DFT results

When V2MoRu (Fm-3m) (at 6 GPa) is calculated with PBEsol (remark: doubtful), the average vF is 3.224 10⁵ m/s.
We ran PBEsol on Mg2Cd3Zn3O8 (P3m1) (+1.2% uniaxial strain along [0001]) and found that its calculated energy gap is 0.3 eV.
When Ge3SSeTe (P3m1) is calculated with r2SCAN, the mass per unit volume is 5.245 g/cm³, the mean nearest-neighbour (NN) spacing is 2.654 angstrom, the a is 3.965 angstrom, the cell parameter along the c axis is 10.62 angstrom and the ⟨d⟩ from the Ge site to its 6 NNs is 2.916 angstrom.
We ran r2SCAN on MgZrTiO5 (Amm2) (+4.5% shear strain between [100] and [010]) and found that its mean nearest-neighbour (NN) spacing is 1.960 angstrom, its d_min(Ti–first shell) is 1.809 angstrom and its maximum first-shell Ti–neighbour separation r_max is 2.172 angstrom.
We ran vdW-DF-cx on Rb2RuHgF6 (Fm-3m) and found that its calculated energy gap is 0.0 eV.
When Al2SbBi (Pm) (Pm order with 56% unlike pairs) is calculated with PET-OMat-S (machine-learned potential), the atomic volume is 32 Å³/atom.
When In4S3Se3 (P2/m) is calculated with SevenNet-0+D3(BJ) (machine-learned potential) (remark: without LO-TO splitting), the ω_max(Γ) is 259 cm^-1.
When cubic InN is calculated with PBE, the mass per unit volume is 6.629 g/cm³, the mean nearest-neighbour (NN) spacing is 2.188 angstrom, the a is 5.054 angstrom and the ⟨d⟩ from the In site to its 4 NNs is 2.188 angstrom. Experimentally, it has a density of 6.97 g/cm³ (cubic, X-ray) and a = 4.98 Å (cubic, 300 K).
We ran PBEsol on W2CoPt (Pmm2) and found that its atomic volume is 14 Å³/atom.
We ran MS2 on InAl3P2As2 (Pm) (+1.6% biaxial strain in the (001) plane) and found that its calculated energy gap is 1.5 eV.
We ran PBE+D3(BJ) on GaB3N2P2 (Cm) and found that its d_min(B–first shell) is 1.410 angstrom and its maximum first-shell B–neighbour separation r_max is 1.665 angstrom.
When Nb3ReS4Se4 (P3m1) (at 4 GPa) is calculated with PBE+D3(BJ), the a is 3.284 angstrom, the cell parameter along the c axis is 23.39 angstrom, the mass per unit volume is 6.911 g/cm³, the mean nearest-neighbour (NN) spacing is 2.480 angstrom and the ⟨d⟩ from the Nb site to its 6 NNs is 2.505 angstrom.
We ran LDA on WCu5 (R-3c) and found that its density of states N(E) averaged over approximately EF ± 0.4 eV is 0.668 states/eV per atom.
We ran PBEsol on MoGe (P2_13) and found that its mass per unit volume is 9.256 g/cm³, its mean nearest-neighbour (NN) spacing is 2.485 angstrom, its a is 4.946 angstrom and its ⟨d⟩ from the Mo site to its 13 NNs is 2.830 angstrom.
We ran MACE-MPA-0 (machine-learned potential) on CrTiN2 (P6_3/mmc) and found that its arithmetic mean of the Voigt and Reuss shear moduli is 102.2 GPa, its VRH Young's modulus is 266.3 GPa, its stiffness matrix element C11 is 368.1 GPa, its stiffness matrix element C12 is 125.8 GPa, its stiffness matrix element C13 is 159.3 GPa and its stiffness matrix element C33 is 401.2 GPa.
When Sm2CuS4 (I4/mmm) is calculated with PBEsol, the total magnetic moment per atom is 1.5 μB/atom.
We ran PBEsol on HFeS2 (Cmcm) (remark: doubtful) and found that its ΔEf is -0.3 eV per atom.
We ran GFN1-xTB (tight binding) on Al3InAs4 (P-43m) and found that its atomic volume is 23 Å³/atom.
We ran PBEsol on zinc-blende ZnTe (+1% biaxial strain in the (001) plane) (remark: without LO-TO splitting) and found that its ω_max(Γ) is 184 cm^-1. As measured, unstrained ZnTe (zinc blende, F-43m) has a highest zone-centre phonon of 177 cm⁻¹ (single crystal, 300 K, off-resonance Raman).
When TiSiO4 (F-43m) is calculated with PBE (remark: doubtful), the hole effective mass mh* harmonically averaged over directions is 1.670 m0.
When Pd4InGe (P-6m2) is calculated with PBEsol, the density of states N(E) averaged over approximately EF ± 0.2 eV is 0.458 states/eV per atom.
When Bi4S3Te3 (Cm) (+1.6% biaxial strain in the (100) plane) is calculated with PBE+D3(BJ), the electron band mass is 0.27 m0.
We ran PBE on GaAlAs2 (Cm) and found that its ⟨d⟩ from the As site to its 4 NNs is 2.484 angstrom.
When Ir3Pb (Pm-3m) is calculated with LDA, the density of states N(E) averaged over approximately EF ± 0.2 eV is 1.395 states/eV per atom.